Ba3Zr2S7 (I4/mmm) was studied in r2SCAN+rVV10, where its ρ equals 4.26 g cm⁻³, its decomposition energy ΔE_d (compound minus competing phases) equals 7 meV/atom and its cohesive energy (E_coh) equals 5.55 eV/atom.

Within r2SCAN meta-GGA, the (311) surface of OsIrAl2 (Fm-3m) is found to have a work function of 4.59 eV.

Within r2SCAN+rVV10, PbSc2I2 (R-3m) is found to have a ρ of 5.89 g cm⁻³, a decomposition energy ΔE_d (compound minus competing phases) of -2 meV/atom and a cohesive energy (E_coh) of 3.93 eV/atom.

Within r2SCAN meta-GGA, Nb3Sn (P4_2/n) is found to have a shear elastic modulus of 33 GPa and a modulus of elasticity in tension of 94 GPa. In the lab, Nb3Sn (phase not stated) shows a Young's modulus of 130 GPa (polycrystal, 4.2 K, filaments in bronze-matrix conductor, separated from composite curve, composite stress-strain curve).

Within r2SCAN meta-GGA, LaGaOSe2 (Pca21) is found to have an incompressibility of 56 GPa.

Within r2SCAN meta-GGA, trirutile Cr2WO6 is found to have a calculated direct gap E_g^dir of 1.45 eV.

Sr3Cu2Sc2O5S2 (I4/mmm) was studied in HSE06 hybrid DFT, where its calculated direct gap E_g^dir equals 3.19 eV. In experiments on it, the band gap is 3.1 eV.

The (110) surface of CdInBr3 (Pnma) was studied in r2SCAN+rVV10 (remark: perhaps lowered by a distortion), where its surface energy σ equals 0.29 J/m2.

Within r2SCAN+rVV10, Cu3InTe4 (P-4m2) is found to have an E_form of -0.17 eV/atom.

The (011) surface of PdV2O6 (P-1) was studied in r2SCAN meta-GGA, where its surface energy σ equals 0.71 J/m2.

Ca16MnZr15O48 (P-1) was studied in r2SCAN0, where its ρ equals 4.68 g cm⁻³ and its decomposition energy ΔE_d (compound minus competing phases) equals 5 meV/atom.

Within HSE06 (on a learned potential's structures, which DFT didn't relax again where its forces were small, with any size correction from that potential's own relaxations, and in HSE06's lattice), Al3SiCN3 (Pm) is found to have a copper interstitial migration energy along the most favorable pathway (HSE06) of 0.969 eV.